First-principles data

- Na5Co2F12 in P-1: r2SCAN+U crystallographic density D_x 3.25 g cm⁻³, E_hull (compound itself excluded from the hull) 5 meV per atom
- trigonal Bi1 I1 Te1 in P3m1, No. 156, start: r²SCAN: GW (G0W0 from r2SCAN) theoretical energy band gap 1.86 eV; vs experiment: band gap 0.36 eV (trigonal polar layered, optical spectroscopy)
- tetragonal F5 Pd1 Rb3 in P4/mbm, No. 127: DFT (r2SCAN) crystallographic density D_x 4.31 g cm⁻³, E_hull (compound itself excluded from the hull) 8 meV per atom, atomisation energy per atom 3.67 eV atom⁻¹
- LaAsP4 in P-1: mBJ theoretical mBJ band gap indirectness (E_dir − E_g) 0.61 eV
- PdHf2Te2 in I4/mmm: r2SCAN+rVV10 ΔH_f -0.67 eV atom⁻¹
- hexagonal B4 Ir6 Lu1 Sc1 in P6/mmm, No. 191: DFT (r2SCAN) ΔH_f -0.70 eV atom⁻¹
- monoclinic Ca3 Mn1 Na1 O5 in C2/m, No. 12: r2SCAN+U total magnetic moment per atom 0.00 μ_B/atom
- monoclinic Ca2 O6 Ru1 Tc1 in P2₁/c, No. 14: DFT (r2SCAN) maximum atomic magnetic moment μ_max 1.49 Bohr magnetons, magnetization 0.00 T, abs(P(E_F)) 0.0 %, energy advantage of parallel spin alignment over the best alternative arrangement -89 meV per magnetic atom
- monoclinic Li3 O4 V1 in P2/c, No. 13: DFT (PBE) ΔH_f -2.28 eV atom⁻¹
- monoclinic F7 Fe2 Li1 in C2/c, No. 15: r2SCAN+U maximum atomic magnetic moment μ_max 4.07 Bohr magnetons, magnetization 0.00 T, energy advantage of parallel spin alignment over the best alternative arrangement -126 meV per magnetic atom
- β-HfNBr: DFT (r2SCAN) atomic volume 19.1 Å³/atom; vs experiment: HfNBr (Pmmn): volume 21.12 Å³/atom (diffraction)
- trigonal Cr1 Mn1 Te2 in P3̄m1, No. 164: r2SCAN+rVV10 atomic volume 23.6 Å³/atom
- orthorhombic C2 Fe1 La1 in Amm2, No. 38: DFT (r2SCAN) theoretical energy band gap 0.00 eV
- orthorhombic La₂CoO₄: r2SCAN+U maximum atomic magnetic moment μ_max 2.48 Bohr magnetons, magnetization 0.00 T, energy advantage of parallel spin alignment over the best alternative arrangement -80 meV per magnetic atom; vs experiment: ordered moment 2.9 μB (for Co)
- La3Rh3As4 in I-43d: DFT (r2SCAN) total magnetic moment per atom 0.00 μ_B/atom
- AgBiTe2 in P3m1: hybrid DFT (HSE06) theoretical energy band gap 1.01 eV; vs experiment: AgBiTe2 (rocksalt (B1), Fm-3m): band gap 0.3 eV
- cubic Al1 Zr3 in Pm3̄n, No. 223: DFT (PBE) total magnetic moment per atom 0.00 μ_B/atom
- hexagonal Rb2 Te1 in P6₃/mmc, No. 194: r2SCAN+rVV10 atomic volume 41.3 Å³/atom
- cubic Al1 B1 Be1 in F4̄3m, No. 216: DFT (r2SCAN) crystallographic density D_x 2.56 g cm⁻³, E_hull (compound itself excluded from the hull) -31 meV per atom, atomisation energy per atom 4.61 eV atom⁻¹, Fermi-level density of states 0.01 per eV per atom
- CuMnF6 in P-1: DFT (PBE) crystallographic density D_x 3.87 g cm⁻³, E_hull (compound itself excluded from the hull) -38 meV per atom, atomisation energy per atom 3.82 eV atom⁻¹
- triclinic F22 Hg1 Mo4 Na11 in P1, No. 1: r2SCAN+U maximum atomic magnetic moment μ_max 1.94 Bohr magnetons, magnetization 0.00 T, energy advantage of parallel spin alignment over the best alternative arrangement -50 meV per magnetic atom
- tetragonal Mg1 N4 P2 in I4̄, No. 82: DFT (r2SCAN) total magnetic moment per atom 0.00 μ_B/atom
- tetragonal Ir1 Si2 V5 in P4̄m2, No. 115: DFT (r2SCAN) atomic volume 12.8 Å³/atom
- hexagonal C4 Si1 Ti3 W2 in P6₃/mmc, No. 194, non-spin-polarized: DFT (PBE) ΔH_f -0.51 eV atom⁻¹
- tetragonal Mn2 O6 Pt1 in P4₂/mnm, No. 136: DFT (r2SCAN) crystallographic density D_x 7.61 g cm⁻³, E_hull (compound itself excluded from the hull) 5 meV per atom, atomisation energy per atom 4.78 eV atom⁻¹
- Ta3I7 in C2/m: hybrid DFT (HSE06) theoretical energy band gap 1.33 eV
- orthorhombic Mg1 O2 in Imm2, No. 44, non-spin-polarized: r2SCAN+rVV10 ΔH_f -1.74 eV atom⁻¹; vs experiment: Mg1 O2 (Pa-3): formation enthalpy -622 kJ/mol, or -2.15 eV/atom (298 K)
- BaB2O4 in P212121: DD-r2SCANH with spin-orbit coupling theoretical energy band gap 8.50 eV; vs experiment: BaB2O4 (β, R3c): band gap 6.24 eV (single crystal, 298 K, indirect, optical absorption edge)
- NdMnB2O8 in P-1: r2SCAN+rVV10 atomic volume 12.9 Å³/atom
- orthorhombic Ag3 Li8 O8 in Pmm2, No. 25: DFT (PBE) crystallographic density D_x 3.93 g cm⁻³, E_hull (compound itself excluded from the hull) 156 meV per atom, atomisation energy per atom 3.54 eV atom⁻¹, Fermi-level density of states 0.21 per eV per atom
- orthorhombic Br4 Ga1 In3 in Pmm2, No. 25: DFT (r2SCAN) optical dielectric constant calculated with r2SCAN 7.52
- rhombohedral Be1 Cr1 N2 in R3m, No. 160: DFT (r2SCAN) atomic volume 7.6 Å³/atom